DFT results

According to r²SCAN+rVV10, the reaction Si2H6(g) + H* → SiH3* + SiH4(g) (exchange with a surface group; the two bonds swap partners) at a surface Ge atom next to Ge on Si(001)-(2×1):H (periodic surface cell, 2.36 nm²) (remark: not checked against measurements) has an activation energy with respect to the adsorbed reactant of 2.22 eV, a saddle-point energy relative to the separated reactants of 1.89 eV, a reverse barrier from the adsorbed products of 2.50 eV and an overall activation energy, largest rise from any state to a later one, with desorption included of 2.22 eV.
At the HSE06 on r²SCAN geometries level, an O atom (bonded to 1 In, 1 Ga and 1 Zn; to 1 In and 2 Ga without the defect; 2.58 Å from the defect) at interstitial H (charge -1; as H on metal; nearest metals Ga at 1.6 Å, Zn at 1.7 Å, Ga at 2.5 Å, Ga at 3.0 Å and In at 3.0 Å) in amorphous In-Ga-Zn oxide (In:Ga:Zn = 2:3:1) (remark: such values missed their lab check; a learned potential made the glass; usually not the lowest form at this charge; includes a lasting rearrangement of the glass; the sign means little, as η is near 1) shows a ¹⁷O quadrupole coupling C_Q (eQV_zz/h) of 4.07 MHz.
At the B2GP-PLYP-D3(BJ)//ωB97X-D3(BJ) level, the gas-phase ion-pair formation e⁻ + Ge(OH)(dmamp) → Ge(OH)⁻ + dmamp⁺ (rearranged) + e⁻ (dmamp: 1-dimethylamino-2-methyl-2-propoxo) (remark: not checked against measurements) shows a thermochemical threshold at 0 K of 8.69 eV.
At the transition-state theory on rev-vdW-DF2//r²SCAN+rVV10 (no better than guessing on published processes) level, the initial uptake of MoCl5 after the inhibitor acetic acid (100 Pa; a full layer wherever it stays) on clean W(110) vs. a-Si3N4, σ(NH2) = 4.3 nm⁻², σ(NH) = 4.3 nm⁻² (precursor partial pressure 10 Pa) (remark: this method missed its lab check on sticking probabilities; first steps on ideal surfaces, not a film's selectivity; one patch of a glass that a learned potential made; the slab has a lower form; this approach missed its lab check on selectivity; uptake on Si3N4 is rough; uptake on W(110) may be too low) shows a log10 uptake rate on W(110) minus log10 uptake rate on Si3N4 at 250 °C of -16.3 and a log10 uptake rate on W(110) minus log10 uptake rate on Si3N4 at 400 °C of -12.6.
According to r²SCAN+rVV10//rev-vdW-DF2, pentane-2,4-dionate on the Ru(0001) surface (1.02 nm² cell, acac: acetylacetonate) (remark: not checked against measurements) has an E_f/adsorbate (mean) at 1.0 per nm², gas references CH4, H2O and H2 of 3.91 eV, an E_f/adsorbate (mean) at 2.0 per nm², gas references CH4, H2O and H2 of 3.78 eV, an E_f/adsorbate (mean) at 2.9 per nm², gas references CH4, H2O and H2 of 4.28 eV, an E_f/adsorbate (mean) at 3.9 per nm², gas references CH4, H2O and H2 of 4.70 eV and an E_f/adsorbate (mean) at 4.9 per nm², gas references CH4, H2O and H2 of 5.15 eV.
At the r²SCAN level, an O atom (bonded to 1 In and 2 Ga at 1.84 to 2.10 Å) (the lower in coupling of 2 such) in a-InGaO (In:Ga = 1:5) (defect-free, melt-quenched sample 2) (remark: such values missed their lab check; a learned potential made the glass) shows a ¹⁷O quadrupole coupling C_Q (eQV_zz/h) of 3.01 MHz and an asymmetry ηQ of the quadrupole coupling tensor of 0.56.
At the B2GP-PLYP-D3(BJ)//ωB97X-D3(BJ) level, the gas-phase dissociative ionization e⁻ + Ni(MeCp)(allyl) → Ni(MeCp) + allyl⁺ + 2 e⁻ (remark: not checked against measurements) shows a thermochemical threshold at 0 K of 11.44 eV.
At the r²SCAN level, the Hf vacancy on Al-terminated D022 Al3Hf(112) (lowest-energy displacement pattern found for the top atoms in the termination's own unit cell) (remark: not checked against measurements; may not be converged with the cell's size; an unusually large prefactor, for which the harmonic approximation is untested) shows a hTST prefactor for jumps in the [11-1] direction of 3600 THz.
According to r²SCAN+rVV10//rev-vdW-DF2, the surface step Al(CH3)2* + NiCl2* → Al(CH3)2Cl* + NiCl* on the Al/Ni-terminated (110) face of NiAl (remark: the same calculation in rev-vdW-DF2 missed its lab check; the saddle is only one stage's, and another may be higher; DFT didn't follow the whole path) has an activation energy Ea (reference: reactants adsorbed separately) of 0.34 eV.
In the lab, NbB2 (P6/mmm) shows an electron–phonon coupling constant of 0.36 (polycrystal, by McMillan's formula, McMillan formula from calorimetric Tc and Debye temperature). According to r²SCAN with spin–orbit coupling, hexagonal niobium diboride (remark: not checked against measurements) has an electron-phonon mass enhancement parameter λ of 0.810, an electron–phonon transport coupling parameter λtr for current along a of 0.772, a transport EPC constant λtr (c axis) of 0.822 and an Allen-Dynes logarithmic average phonon frequency of 29.9 meV.
At the HSE06 (partly with r²SCAN force constants) + T-matrix and Boltzmann transport level, H on O's site in wurtzite BeO (P63mc) (charge -1, H relaxed off the site, like an interstitial beside a vacancy, no free-carrier scattering, 1e20 defects/cm³, 300 K, relaxation-time approximation) (remark: the same calculation in r2SCAN missed its lab check on dopants that give free carriers; the defect's scattering is probably a little low) shows a phonon frequency at 50% thermal conductivity accumulation of 7.4 THz and a MFP at the 50% point of the phonon thermal conductivity accumulation function of 49 nm.
According to r²SCAN+rVV10, one H2O molecule on free-standing monolayer h-BN with a divacancy (remark: r2SCAN+rVV10 missed its lab check on the few such cases measured; bonds of the sheet break open; one such state, which may not be the lowest) has an energy relative to the free gas (dissociated and chemisorbed) of -9.60 eV.